First-principles data

1. CuNi7C2 in P4/mmm: AM05 (remark: doubtful) density of states at the Fermi level 1.160 states/eV per atom
2. trigonal ordered Ga0.75Al0.25N in P3m1, +1% biaxial strain in the (10-10) plane, other dimensions held: GW (G₀W₀@PBE) computed smallest direct gap 3.379 eV; vs measured: Ga0.75Al0.25N (alloy, P63mc): band gap 3.95 eV (film, 106 nm, 300 K, spectroscopic ellipsometry)